r2SCAN+rVV10 gives Y2Bi4O8Te in Cmmm a density of 7.59 g/cm³, an energy above competing phases of 7 meV/atom, a cohesive energy of 5.04 eV/atom and a states at Fermi level of 0.07 per eV per atom.
r2SCAN+U gives Fe2RhBO6 in P212121 a formation energy of -1.76 eV per atom.
r²SCAN predicts that TiMoGe4 in P6222 has a formation energy of -0.24 eV per atom.
r²SCAN gives Sr4PtO6 in R-3c a volume of 14.9 Å³ per atom. Experimentally, Sr4PtO6 (R-3c) has a volume of 14.81 Å³/atom (diffraction).
r2SCAN+rVV10 gives Cu2MgSiTe4 in I-4 a formation energy of -0.30 eV per atom.
the study of a defect (r2SCAN, against HSE06's band edges) predicts that a N atom occupying an O lattice site in magnesium metaborate in P21 has a defect's formation energy in mid-gap, under the growth that favours it of 1.21 eV.
r2SCAN+rVV10 predicts that Co2Ni5Ga4Sb4 in R-3m has an energy above competing phases of 42 meV/atom and a states at Fermi level of 0.40 per eV per atom.
r2SCAN+rVV10 predicts that CsK2SnBS5 in P-1 has a volume of 28.3 Å³ per atom.
r2SCAN+rVV10 gives a (33-1) slab of Zn2BeS3 in Cc a surface energy of 0.67 J/m².
r2SCAN+rVV10, without spin-orbit coupling, over all directions gives Dy3CdO2(BH4)2Br4F in P3 a mean electron effective mass of 1.26 electron masses.
HSE gives ZnBe2Te3 in Cc a formation energy of -0.53 eV per atom.
r2SCANh gives BaZn15S16 in Pm a formation energy of -1.07 eV per atom.
HSE gives BaCaSc2O5 in P4/mmm a formation energy of -3.29 eV per atom.
HSE predicts that antimony(III) oxide in R-3c has a calculated least direct gap of 3.51 eV and a calculated band gap with spin-orbit coupling of 3.31 eV. When Sb2O3 (Fd-3m) is measured, the optical gap is 4.0 eV (roughly, for indirect transitions, at an unstated temperature, by optical measurements). When Sb2O3 (orthorhombic, Pccn) is measured, the optical gap is 3.3 eV.
r²SCAN gives orthorhombic perovskite yttrium scandate a hole self-trapping energy of 0.47 eV and a depth of the self-trapped hole's level of 1.82 eV.
r2SCAN+rVV10 gives a (0001) slab of Y4Si9 in P-6 a work function of 4.63 eV.
BEEF-vdW, on RPBE's structures predicts that a (001) slab of Pd16B3 in C2/c has an adsorption energy of H by BEEF-vdW of -0.32 eV, an adsorption energy of S by BEEF-vdW of -1.87 eV and an adsorption energy of H less that of S by BEEF-vdW of 1.55 eV.
HSE gives cesium tellurate in Pnma a calculated band gap of 4.98 eV.
r²SCAN predicts that a (201) slab of Zr2N in P42/mnm has a work function of 2.97 eV.
r2SCAN+D4 predicts that VIO5 in P21 has a formation energy of -1.36 eV per atom.
r²SCAN gives a (001) slab of LaTaC2 in Pnma a work function of 3.97 eV.
band alignment in G0W0 (on r2SCAN's bands) predicts that a (110) slab of ScAlTeO6 in P42nm has an electron affinity by G0W0 at the most stable face of 4.43 eV.
r²SCAN gives VReSi4 in P6422 a bulk modulus of 225 GPa.
r²SCAN gives ScTi6C3O6 in P-31m a formation energy of -2.46 eV per atom.
r²SCAN predicts that HfTiMn2FeSi in Cmc21 has a bulk modulus of 119 GPa.
r2SCAN+U predicts that sarcopside-type Ni3(PO4)2 in P21/c has a density of 4.38 g/cm³ and an energy above competing phases of -31 meV/atom.
G0W0 with spin-orbit coupling predicts that K2Cd3Te4 in Pm has a calculated band gap of 2.52 eV. In experiments on K2Cd3Te4 (phase not stated), the band gap is 2.26 eV.
HSE predicts that Cu3ZnInSnO6 in P6322 has a calculated band gap of 1.82 eV.
GGA-PBEsol predicts that Mo5N8 in Cmcm has a volume of 12.8 Å³ per atom.
r²SCAN gives Na2MgGeO4 in Pc a volume of 13.3 Å³ per atom.
r²SCAN predicts that V4C3S2 in P-3m1 has a bulk modulus of 74 GPa.
r²SCAN gives Ti4C3As in P63/mmc an energy above competing phases of 2 meV/atom and a states at Fermi level of 0.46 per eV per atom.